Computed values

| formula | space group | case | functional | remark | calculated minimum direct energy gap [eV] | observed |
|---|---|---|---|---|---|---|
| In3P2As | I-4m2 | - | PBE | doubtful: the gap is so narrow that the bands may be crossed or inverted | 0.068 | - |
| Zn4Te2SSe | Amm2 | - | HSE06@PBE | - | 1.790 | - |
| ordered GaTe0.5Se0.5 | P3m1 | uniaxially strained by +1.6% along [11-20], zero transverse strain | HSE06@PBE | - | 0.330 | GaTe0.5Se0.5 (alloy, monoclinic, C2/m): band gap 1.8 eV (nanostructure, photoluminescence) |
| stannite-type CuZn2GaS4 | - | +1% [001] uniaxial strain | HSE06+D3(BJ) | - | 2.678 | - |
| TlBiS2 | R-3m | at 4 gigapascals | PBE0@PBE | - | 1.000 | TlBiS2 (R-3m) at ambient pressure: band gap 0.4 eV |
| GaBNP | P-6m2 | -2.4% biaxial strain in the (0001) plane | HSE06@PBE | - | 0.762 | - |
| PbGe2Te3 | P-3m1 | +1% biaxial strain in the (0001) plane | mBJ | - | 0.843 | - |
| cubic double perovskite Ba2BiTaO6 | - | -2% [001] uniaxial strain | HSE06@PBE | - | 3.779 | Ba2BiTaO6 (R-3): band gap 3.2 eV (film, 40 nm, optical absorption) |
| ordered Ge0.5Si0.5O2 | Cmmm | - | BLYP | - | 1.835 | - |
| ordered Ga0.8Al0.2As | I-4 | - | HSE06@PBE | - | 1.541 | Ga0.8Al0.2As (alloy, F-43m): band gap 1.7 eV (film, host layers of quantum well solar cell) |
| YSc2InN4 | Pmm2 | - | HSEsol | - | 1.733 | - |
| KSrZrNbO6 | P4/nmm | +2.25% biaxial strain in (001), no Poisson relaxation | HSE06@PBE | - | 2.958 | - |